| Compound | Space group | Case | Theory | Cell volume per atom [Å^3/atom] | experiment |
|---|---|---|---|---|---|
| Cr<sub>2</sub>OSBr<sub>2</sub> | Pmmn, No. 59 | - | r²SCAN+rVV10 | 20.2 | - |
| LaSnO2Br | Cm | - | MACE-MPA-0 (machine-learned potential) | 21.1 | - |
| AlNi | C2/m, No. 12 | +1.5% biaxial strain parallel to (001) | MACE-MPA-0 (machine-learned potential) | 13.3 | unstrained AlNi (Pm-3m): volume = 11.96 Å³/atom (diffraction) |
| ordered TiPtS<sub>1.5</sub>Se<sub>2.5</sub> | Pm, No. 6 | - | DFT-LDA | 19.0 | - |
| Cs<sub>2</sub>CrClBr<sub>5</sub> | I4mm, No. 107 | - | r²SCAN | 33.3 | - |
| ordered Sn<sub>0.25</sub>Ge<sub>0.5</sub>Si<sub>0.25</sub>C | Aem2, No. 39 | - | GFN1-xTB (tight binding) | 12.2 | - |
| AsOF | P2<sub>1</sub>, No. 4 | - | PET-OMAD-S+D3(BJ) (machine-learned potential) | 15.4 | - |
| MoCl<sub>6</sub> | P-31m, No. 162 | - | HSE06+D3 | 27.2 | - |